{"compound": "Ruddlesden-Popper TiSr₂O₄", "space_group": "I4/mmm", "system": "-0.75% (100) biaxial strain", "method": "rigid-ion Morse (force field)", "volume [Å³/atom]": 13.7, "experiment": "unstrained TiSr2O4 (I4/mmm): volume 13.58 Å³/atom (diffraction)"}
{"compound": "HfTa2TiO8", "space_group": "Pm", "system": "at 8 GPa", "method": "HSE03", "largest spin moment on one atom [μB]": 0.788}
{"compound": "TaTi₂HfSi₈", "space_group": "Pm", "method": "PET-OMAD-S (machine-learned potential)", "formation energy [eV/atom]": -0.60}
{"compound": "FeNi", "space_group": "R-3m", "system": "+1.6% (0001) biaxial strain", "method": "DFT (PBE)", "strain normal to the (0001) plane [%]": -0.861}
{"compound": "brookite TiO₂", "system": "-1.6% (010) biaxial strain", "method": "GFN1-xTB (tight binding)", "remark": "doubtful", "electron effective mass [m_e]": 2.73, "experiment": "unstrained TiO2 (anatase, I41/amd): electron mass 1 m_e (single crystal)"}
{"compound": "GeSb₂S₄", "space_group": "I-4m2", "method": "PET-OMat-S (machine-learned potential)", "remark": "without LO-TO splitting", "highest zone-center phonon [cm-1]": 221}
{"compound": "PbFCl-type BaFBr", "system": "uniaxial [110] strain of +1.2%", "method": "DFT (PBEsol)", "volume [Å³/atom]": 24.5, "experiment": "unstrained BaFBr (P4/nmm): volume 25.20 Å³/atom (diffraction)"}
{"compound": "NiC₃P₄", "space_group": "I-42m", "system": "at a pressure of 4 GPa", "method": "DFT (PBE)", "lattice constant a [Å]": 4.501, "lattice constant c [Å]": 8.873, "density [g/cm³]": 4.038, "mean distance to the nearest neighbour [Å]": 1.909, "mean distance from the C site to its 4 nearest neighbours [Å]": 1.919}
{"compound": "Ru₃NbTi₂", "space_group": "P4/mmm", "method": "DFT (PBEsol)", "lattice constant a [Å]": 3.058, "lattice constant c [Å]": 9.321, "density [g/cm³]": 9.372, "mean distance to the nearest neighbour [Å]": 2.644}
{"compound": "Ta₂PbBa₃O₉", "space_group": "P-3m1", "method": "MACE-MPA-0 (machine-learned potential)", "shear modulus (Hill average) [GPa]": 47.87, "Young's modulus (Hill average) [GPa]": 125.5, "elastic constant C11 [GPa]": 184.9, "elastic constant C12 [GPa]": 71.41, "elastic constant C13 [GPa]": 79.62, "elastic constant C33 [GPa]": 161.3}
{"compound": "ordered Zr₀.₅Ti₀.₅Si", "space_group": "Cmmm", "method": "r2SCAN meta-GGA", "volume [Å³/atom]": 16.3}
{"compound": "B1 CsI", "system": "+3% (001) biaxial strain", "method": "r2SCAN meta-GGA", "volume [Å³/atom]": 62.4, "experiment": "unstrained CsI (Pm-3m): volume 47.62 Å³/atom (diffraction)"}
{"compound": "alpha-TeVO4", "space_group": "P21/c", "system": "+1.5% uniaxial strain along [100]", "method": "DFT (PBE)", "remark": "doubtful", "electron effective mass [m_e]": 2.46}
{"compound": "FeLi₂Te₂", "space_group": "P-4m2", "system": "+1% biaxial strain in (001), no Poisson relaxation", "method": "DFT (PBEsol)", "remark": "not the ground state", "magnetic moment [μB/atom]": 0.79}
{"compound": "ordered Mg₀.₅Zn₀.₅O", "space_group": "Pm", "system": "+2% biaxial strain in (010), no Poisson relaxation", "method": "GLLB-SC", "hole mass (harmonic mean over directions) [m_e]": 1.137}
{"compound": "GeSi5N8", "space_group": "I-4", "method": "DFT (PBEsol)", "volume [Å³/atom]": 9.9}
{"compound": "ordered Zr₀.₅Ti₀.₅O₂", "space_group": "C2/m", "system": "-0.75% (010) biaxial strain", "method": "r2SCAN meta-GGA", "volume [Å³/atom]": 13.2}
{"compound": "ZrHfSr₂O₆", "space_group": "Pmm2", "method": "DFT (PBEsol)", "lattice constant a [Å]": 4.105, "lattice constant b [Å]": 8.216, "lattice constant c [Å]": 4.144, "density [g/cm³]": 6.427, "mean distance to the nearest neighbour [Å]": 2.166}
{"compound": "cubic perovskite AlYO₃", "method": "r2SCAN meta-GGA", "volume [Å³/atom]": 10.0, "experiment": "AlYO3 (P63/mmc): volume 12.34 Å³/atom (diffraction)"}
{"compound": "GaScZnO₄", "space_group": "R3m", "method": "BLYP", "remark": "doubtful", "hole mass (harmonic mean over directions) [m_e]": 1.325}
{"compound": "rutile TaO₂", "space_group": "P4₂/mnm", "system": "shear strain of +2.25% between the [001] and [100] directions", "method": "DFT (PBE)", "calculated band gap [eV]": 0.00, "experiment": "TaO2 (P42/mnm): band gap 0.3 eV (film, spectroscopic ellipsometry)"}
{"compound": "MoGeSi", "space_group": "Cmmm", "system": "-2.4% uniaxial strain along [001]", "method": "DFT (PBE)", "density of states within about 0.2 eV of the Fermi level [states/eV per atom]": 0.163, "energy relative to the unstrained cell [meV/atom]": 10.60, "uniaxial stress, positive in tension [GPa]": -9.816}
{"compound": "Al2PSb", "space_group": "R3m", "method": "DFT (PBE)", "volume [Å³/atom]": 25.2}
{"compound": "Ca₃CTe", "space_group": "Pm-3m", "system": "-2.25% strain along [001], no Poisson relaxation", "method": "DFT (PBEsol)", "energy relative to the unstrained cell [meV/atom]": 4.266, "uniaxial stress, positive in tension [GPa]": -2.624}
{"compound": "ordered Ge₀.₂₅Si₀.₇₅C", "space_group": "P3m1", "system": "at a pressure of 20 GPa", "method": "DFT (PBEsol)", "calculated band gap [eV]": 1.04}
{"compound": "GeSi7", "space_group": "R3m", "system": "+1.5% uniaxial strain along [0001]", "method": "DFT (PBEsol)", "calculated smallest direct gap [eV]": 1.332}
{"compound": "CaMnSi", "space_group": "P4/nmm", "method": "DFT (PBEsol)", "lattice constant a [Å]": 3.898, "lattice constant c [Å]": 7.544, "density [g/cm³]": 3.567, "mean distance to the nearest neighbour [Å]": 2.568, "experiment": "a = 4.194 Å (300 K, powder X-ray diffraction)"}
{"compound": "Cd5S4Se", "space_group": "R3m", "system": "+1.6% biaxial strain in the (10-10) plane", "method": "DFT (PBEsol)", "lattice constant c [Å]": 51.81, "density [g/cm³]": 4.949, "mean distance to the nearest neighbour [Å]": 2.548, "shortest distance from Se to its first shell of neighbours [Å]": 2.613, "longest distance from Se to its first shell of neighbours [Å]": 2.651, "strain normal to the (10-10) plane [%]": -1.778}
{"compound": "Na₂H₂OSe", "space_group": "Pm", "system": "at the lattice parameters of Na₂H₂OS", "method": "DFT (PBEsol)", "calculated band gap [eV]": 2.29}
{"compound": "Ge₂N₂O", "space_group": "Cmc2₁", "method": "r2SCAN meta-GGA", "electron effective mass [m_e]": 0.31}
{"compound": "MgSO₄", "space_group": "Cmcm", "method": "r2SCAN meta-GGA", "volume [Å³/atom]": 11.4, "experiment": "volume 10.96 Å³/atom (4 K, diffraction)"}
{"compound": "AlB₃P₄", "space_group": "P-43m", "system": "uniaxial [111] strain of +1%", "method": "DFT (PBEsol)", "lattice constant a [Å]": 4.795, "density [g/cm³]": 2.761, "mean distance to the nearest neighbour [Å]": 2.051, "shortest distance from P to its first shell of neighbours [Å]": 2.024, "longest distance from P to its first shell of neighbours [Å]": 2.238}